Computed values

Cu3CS [Amm2] by DFT (PBE) → energy of formation 0.53 eV per atom
FeNiB [Fmmm], -1% biaxial strain in the (010) plane by DFT (PBE) → lattice constant a 4.170 Å, lattice constant b 7.106 Å, lattice constant c 7.161 Å, density 7.846 g/cm³, mean distance to the nearest neighbour 2.127 Å, shortest distance from Ni to its first shell of neighbours 2.142 Å
MnFeCo2Ni4 [C2/m], -3.6% uniaxial strain along [001] by MEAM (force field) → volume 11.1 Å³ per atom
TlIn2 [P6/mmm] by DFT (PBE) → volume 29.3 Å³ per atom
Bi2RuVO6 [P4/mmm] by DFT (PBEsol) → net moment 0.06 μB per atom
Zr2SnSiO8 [Pmmm], on the lattice of Ge2SnSiO8 by DFT (PBEsol) → lowest optical phonon at the zone centre (negative if imaginary) -206.1 cm⁻¹, mean electronic relative permittivity 4.430, long-wavelength refractive index (mean over directions) 2.105
RbKH4N2 [Pm], +0.75% [100] uniaxial strain by PBE+D3(BJ) (remark: doubtful) → hole mass (harmonic mean over directions) 1.541 m_e
K5AgS3 [P-62m] by SevenNet-l3i5 (machine-learned potential) → lowest optical phonon at the zone centre (negative if imaginary) 20.69 cm⁻¹
CaB12Si [P4/mmm] by DFT (PBEsol) → density 2.345 g/cm³, mean distance to the nearest neighbour 1.853 Å, lattice constant a 4.123 Å, lattice constant c 8.243 Å, mean distance from the Ca site to its 24 nearest neighbours 3.033 Å
3R-WS2 [R3m], -1% biaxial strain in the (10-10) plane by optB88-vdW → volume 18.0 Å³ per atom [expt.: unstrained WS2 (R3m): volume 17.74 Å³/atom (diffraction)]
Co3Cu4 [R-3m], +3% biaxial strain parallel to (0001), zero out-of-plane strain by DFT (PBEsol) → density of states within about 0.2 eV of the Fermi level 0.981 states/eV per atom, spin polarisation near the Fermi level -65.17 %, largest spin moment on one atom 1.638 μB, energy relative to the unstrained cell 26.12 meV/atom, mean in-plane stress, positive in tension 12.25 GPa
CdPbBi2 [P-4m2] by DFT (PBEsol) (remark: doubtful) → density of states within about 0.2 eV of the Fermi level 0.343 states/eV per atom
Y2SeTe2 [P-6m2] by DFT (r2SCAN) → calculated smallest direct gap 1.729 eV
Cr5B2Si [I4/mcm] by DFT (PBEsol) → density of states within about 0.4 eV of the Fermi level 0.987 states/eV per atom
α-alumina by DFT (PBE) → volume 8.8 Å³ per atom [expt.: volume 8.50 Å³/atom (diffraction)]
Pb4S3Se [Cmmm], biaxially strained by +1.5% in the (001) plane by PET-OMat-S (machine-learned potential) (remark: without LO-TO splitting) → top optical phonon 209 cm⁻¹